DFT results

[PBEsol] PdTe₂, (101̄0)-cut slab, about 11 Å thick (remark: doubtful): density of states within about 0.2 eV of the Fermi level = 0.330 states/eV per atom
[PBE+D3(BJ)] InS (space group P-6m2), sheet, 2 layers: ionization energy = 6.10 eV
[r2SCAN] Ga₄AlP₄As (space group Cm, No. 8), neutral missing gallium atom (site 3 of 4), 30-atom cell: mean outward shift of the defect site's first shell of neighbours = -0.079 Å, largest shift of a host atom = 0.123 Å
[BLYP] K₂O₆BrCl (space group R3m, No. 160): theoretical widest gap near the Fermi level = 4.481 eV, theoretical gap between filled and empty levels = 4.481 eV
[PBEsol] CuAl2-type FeGe₂ (remark: not the ground state): volume = 13.7 Å³/atom
[PET-OMAD-S (machine-learned potential)] In₄AlAs₅ (space group R3m, No. 160): elastic constant C44 = 22.50 GPa, Poisson's ratio (Hill average) = 0.295, Vickers hardness (empirical estimate) = 3.933 GPa, longitudinal speed of sound in a polycrystal = 4.126 km/s, transverse speed of sound in a polycrystal = 2.224 km/s, elastic Debye temperature = 245.9 K
[PBE] KAgSb₂S₄ (space group C2, No. 5): energy of formation = -0.43 eV/atom
[optB86b-vdW] Cd2SSe (space group P3m1), (11-20) surface, 8.4 Å film: electron affinity = 4.45 eV
[r2SCAN] TiMoC2 (space group R-3m), (11-20) surface, 7.6 Å film: density of states within about 0.2 eV of the Fermi level = 0.536 states/eV per atom
[LDA] wurtzite GaSb (remark: doubtful: it includes the strain energy of another functional's geometry): energy of formation = -0.10 eV/atom; vs lab value: GaSb (F-43m): formation enthalpy = -41.9 kJ/mol
[LDA+U] NaLiCu₂O₄ (space group P1̄, No. 2) (remark: doubtful: it relaxed to a cell whose proportions differ from the given one's by over 8%): hole mass (harmonic mean over directions) = 1.952 m_e
[LDA] BaSrZnAs₂ (space group P3m1, No. 156) (remark: doubtful): density of states within about 0.2 eV of the Fermi level = 0.127 states/eV per atom
[r2SCAN] rock-salt ZrN (space group Fm-3m), Mo substituting for Zr, 1 in 16: density of states within about 0.4 eV of the Fermi level = 0.316 states/eV per atom
[rev-vdW-DF2] 2H-WTe₂, phosphorus incorporated on the tellurium sublattice, 6.25% P: lattice constant a = 3.526 Å, lattice constant c = 13.90 Å, mean distance from the doped site to its 3 nearest neighbours = 2.412 Å, change in volume per atom = -2.109 %
[r2SCAN] SnCSi (space group P3m1, No. 156), neutral missing carbon atom (next to 1 Si), 24-atom cell, from the pure elements (remark: doubtful: it includes the strain energy of another functional's geometry): defect formation energy = 0.89 eV
[SevenNet-l3i5 (machine-learned potential)] InGa₂P₂As (space group Cm, No. 8), (010)-oriented surface, 6.0 Å film: surface energy = 0.63 J/m2